DFT results

Be substituting for Zn in LiNbO3-type ZnTiO3 (R3c) (1 in 8) was studied in HISS, where its computed widest band gap in the vicinity of the Fermi level equals 5.327 eV and its computed gap between the highest occupied and lowest unoccupied levels equals 5.327 eV. Measurements on undoped ZnTiO3 (R-3) find a band gap of 3.06 eV.
Within r2SCAN, Hg incorporated on the Al sublattice (HgAl) (site 4 of 6) in Al₃ScN₄ (#156) (1 in every 18 substituted) is found to have a computed widest band gap in the vicinity of the Fermi level of 2.458 eV and a computed gap between the highest occupied and lowest unoccupied levels of 0.000 eV.
Within HSE06, Ge incorporated on the P sublattice (GeP) (6-fold site) in Al₂Ca₃P₄ (#15) (1 in every 16 substituted) is found to have a computed widest band gap in the vicinity of the Fermi level of 0.860 eV, a computed gap between the highest occupied and lowest unoccupied levels of 0.646 eV, a cell spin magnetic moment of 1 Bohr magnetons and a highest spin magnetic moment among all atomic sites of 0.272 Bohr magnetons.
Within B3LYP, As incorporated on the Sb sublattice (AsSb) (11-fold site) in Ru₃Ti₂Sb₂ (#160) (1 in every 14 substituted) is found to have a computed widest band gap in the vicinity of the Fermi level of 1.478 eV and a computed gap between the highest occupied and lowest unoccupied levels of 1.478 eV.
A freestanding sheet of AsS₂ was studied in PBEsol, where its computed widest band gap in the vicinity of the Fermi level equals 1.683 eV and its computed gap between the highest occupied and lowest unoccupied levels equals 1.683 eV.
Within GW (G₀W₀@r²SCAN), Fe incorporated on the In sublattice (FeIn) (site 3 of 5) in In₈PAs₇ (#38) (1 in every 16 substituted) (remark: doubtful) is found to have a computed widest band gap in the vicinity of the Fermi level of 0.538 eV and a computed gap between the highest occupied and lowest unoccupied levels of 0.288 eV.
WYN₃ (#26) was studied in PBEsol, where its computed widest band gap in the vicinity of the Fermi level equals 1.509 eV and its computed gap between the highest occupied and lowest unoccupied levels equals 1.509 eV.
Within LDA, Ca incorporated on the Na sublattice (CaNa) in NaH₃PNO₃ (#173) (1 in every 6 substituted) is found to have a computed widest band gap in the vicinity of the Fermi level of 4.862 eV and a computed gap between the highest occupied and lowest unoccupied levels of 0.000 eV.
A neutral O monovacancy (v_O) (next to 6 Mg) in VMg₃O₄ (#221) (supercell size: 32 atoms) was studied in HSE06, where its computed widest band gap in the vicinity of the Fermi level equals 3.239 eV, its computed gap between the highest occupied and lowest unoccupied levels equals 3.239 eV, its cell spin magnetic moment equals 0.000 Bohr magnetons and its highest spin magnetic moment among all atomic sites equals 2.604 Bohr magnetons.
Br incorporated on the S sublattice (BrS) (site 1 of 2) in Cd₄S₃Se (#115) (1 in every 12 substituted) was studied in HSE06, where its computed widest band gap in the vicinity of the Fermi level equals 1.735 eV and its computed gap between the highest occupied and lowest unoccupied levels equals 0.000 eV.
Within TASK, MoVO₅ (#85) is found to have a computed widest band gap in the vicinity of the Fermi level of 1.776 eV and a computed gap between the highest occupied and lowest unoccupied levels of 0.674 eV. In the lab, it shows an optical gap of 0.9 eV (direct allowed extrapolation, lower of two edges, photoacoustic spectroscopy).
A neutral Pb monovacancy (VPb) (site 2 of 3) in Pb₃MgSe₂Te₂ (#160) (supercell size: 32 atoms) was studied in HISS, where its computed widest band gap in the vicinity of the Fermi level equals 1.144 eV and its computed gap between the highest occupied and lowest unoccupied levels equals 0.000 eV.
Within RS-DDH, Ga incorporated on the Al sublattice (GaAl) (next to 1 As and 3 Sb) in Al₃InAsSb₃ (#38) (1 in every 12 substituted) is found to have a computed widest band gap in the vicinity of the Fermi level of 0.833 eV and a computed gap between the highest occupied and lowest unoccupied levels of 0.833 eV.
Within PBEsol, Cd₄Mg₂SeTe₅ (#25) is found to have a computed widest band gap in the vicinity of the Fermi level of 1.050 eV and a computed gap between the highest occupied and lowest unoccupied levels of 1.050 eV.
Within HSE06, Sc incorporated on the Zn sublattice (ScZn) in pyrite-type ZnO₂ (1 in every 16 substituted) is found to have a computed widest band gap in the vicinity of the Fermi level of 3.188 eV, a computed gap between the highest occupied and lowest unoccupied levels of 0.388 eV, a cell spin magnetic moment of 1 Bohr magnetons and a highest spin magnetic moment among all atomic sites of 0.235 Bohr magnetons. Measurements on ZnO2 (Pa-3) find a band gap of 4.5 eV (nanostructure, optical measurement).
Within PBEsol, neutral Ga on the Al site (GaAl) (site 1 of 4) in Al₄Ga₂P₃As₃ (#25) (supercell size: 24 atoms) is found to have a computed widest band gap in the vicinity of the Fermi level of 1.207 eV and a computed gap between the highest occupied and lowest unoccupied levels of 1.207 eV.